Simulation summary

Crystal	Space group	Case	Method	Remark	Result	experimental value
Sr2ZrTiO6(100) surface	I4/m, #87	film 11.1 angstroms in thickness	HSE06+D3(BJ)	-	valence band maximum below the vacuum level 7.1 eV	-
InVO3	R32	-	PW91	doubtful: it includes the strain energy of another functional's geometry	E_f -2.0 eV atom⁻¹	-
Sr2CN2Cl2(100) surface	C2/m, #12	film 4.8 angstroms in thickness	MACE-MPA-0 (machine-learned potential)	-	γ_surf 0.6 J/m2	-
TiNbSi2	Immm	(100) surface, 7.1 Å film	DFT (PBEsol)	doubtful: it includes the strain energy of another functional's geometry	γ_surf 2.2 J/m2	-
chalcopyrite CuInSe2(110) surface	-	film 8.2 angstroms in thickness	DFT (PBE)	-	EA 4.3 eV	CuInSe2 (I-42d): electron affinity 4.58 eV
Sn3Se4S2	P-1, #2	free-standing 2D crystal, thickness of 2 layers	PBE+D3(BJ)	doubtful	hole effective mass (harmonic mean over directions) 0.401 m₀	-
SnPS3	R-3, #148	free-standing 2D crystal, thickness of 2 layers	DFT (LDA)	-	EA 4.2 eV	-
CdZnSe2	R3m, #160	-	HSE06@PBE	-	calculated direct band gap 1.425 eV	CdZnSe2 (alloy, F-43m): band gap 2.1 eV (experimental value quoted from Adachi's 2009 compilation)
antifluorite Li2Te(111) surface	-	film 11.3 angstroms in thickness	DFT (PBE)	-	valence band maximum below the vacuum level 4.6 eV	-
Ti2NCl	P-3m1	(10-10) surface, 7.9 Å film	DFT (PBE)	-	work function 4.6 eV	-
Sr2ZrRuO6	I4/m, #87	-	vdW-DF	-	N(E) within ~0.4 eV of EF 0.289 states/eV per atom; electron spin polarization in an energy window around EF -66.25 %; largest local magnetic moment (spin contribution) 1.349 μ_B	-
alpha-cristobalite-like CO2	P41212	(100) surface, 9.9 Å film	DFT (r2SCAN)	-	valence band maximum below the vacuum level 8.6 eV	-
B2 TiRu	Pm-3m	(110) surface, 8.7 Å film	DFT (PBE)	-	work function 4.6 eV	-
Au(311) surface	-	film 11.1 angstroms in thickness	r²SCAN+D4	-	work function 5.0 eV	Au (fcc (A1), Fm-3m): work function 4.9 eV
Al3InSb4	P-43m	-	DFT (PBE)	-	maximum zone-centre phonon frequency ω_max of the modelled cell 311.0 cm⁻¹; ΔH_mix relative to AlSb (F-43m) and InSb (F-43m) 8.360 meV atom⁻¹	-
LuScNi2Sb2	R3m, #160	-	DFT (PBEsol)	-	average volume per atom 19 Å³/atom	-
rock-salt HfC	Fm-3m, #225	-	SevenNet-0 (machine-learned potential)	-	average volume per atom 13 Å³/atom	-
WTiC2(11-20) surface	P-6m2, #187	film 3.6 angstroms in thickness	DFT (PBEsol)	-	work function 4.3 eV	-
TiSi(100) surface	Cmmm, #65	film 3.6 angstroms in thickness	DFT (PBE)	doubtful	N(E) within ~0.2 eV of EF 0.988 states/eV per atom	-
Ta3CoW2Mo3	R3, #146	-	BLYP	-	N(E) within ~0.4 eV of EF 0.763 states/eV per atom; electron spin polarization in an energy window around EF 5.92 %; largest local magnetic moment (spin contribution) 1.319 μ_B	-
Ga3P2As	Cm, #8	-	DFT (PBEsol)	-	length of lattice vector a 6.746 Å; b 11.69 Å; unit-cell edge length c 6.748 Å; density ρ 4.582 g/cm³; average nearest-neighbor distance 2.366 Å; β angle of the conventional unit cell 109.5 degrees	-
SbTe	P-3m1, #164	-	PBE+D3(BJ)	-	length of lattice vector a 4.295 Å; unit-cell edge length c 23.34 Å	a = 4.26, c = 23.9 Å (BiSe type)
WMoS3Te	P3m1, #156	antimony at the tungsten position, 1/4 substitution	r²SCAN+D3(BJ)	doubtful	M_tot per cell 0.252 μ_B; largest local magnetic moment (spin contribution) 0.057 μ_B	-
MgZnSiO4	Imma, #74	copper at the zinc position, 1/4 substitution	DFT (PBEsol)	-	length of lattice vector a 5.691 Å; b 5.807 Å; unit-cell edge length c 8.082 Å; average distance from the dopant site to its 6 nearest neighbors 2.090 Å; atomic volume change ΔΩ/Ω0 -0.193 %	-
Ag	-	(0001) surface slab, thickness ≈ 7 Å	WC	-	N(E) within ~0.2 eV of EF 0.299 states/eV per atom	-
NbSSe	R3m, #160	free-standing 2D crystal, thickness of 4 layers	DFT (LDA)	-	N(E) within ~0.2 eV of EF 0.890 states/eV per atom	-
AuCu4	R-3m	(10-11) surface, 6.9 Å film	DFT (LDA)	-	N(E) within ~0.2 eV of EF 0.319 states/eV per atom	-
scacchite (MnCl2)	R-3m, #166	free-standing 2D crystal, 1L	LDA (VWN)+U	not the ground state	net magnetic moment μ 1.7 μ_B/atom	-
Si3C	R3m, #160	-	DFT (PBEsol)	-	E_f 0.3 eV atom⁻¹	-
Li2RhPtGa4(10-10) surface	R-3m, #166	film 3.8 angstroms in thickness	PET-MAD-S 1.6 (machine-learned potential)	-	γ_surf 1.0 J/m2	-
wurtzite CdS	P63mc	neutral S interstitial, 36-atom cell	DFT (r2SCAN)	-	max. displacement of host atoms 1.147 Å	-
LaSb2As3	Amm2, #38	+1.5% biaxial strain in the (10-10) plane, indexed on the ordered cell	WC+SOC	-	N(E) within ~0.4 eV of EF 0.406 states/eV per atom	-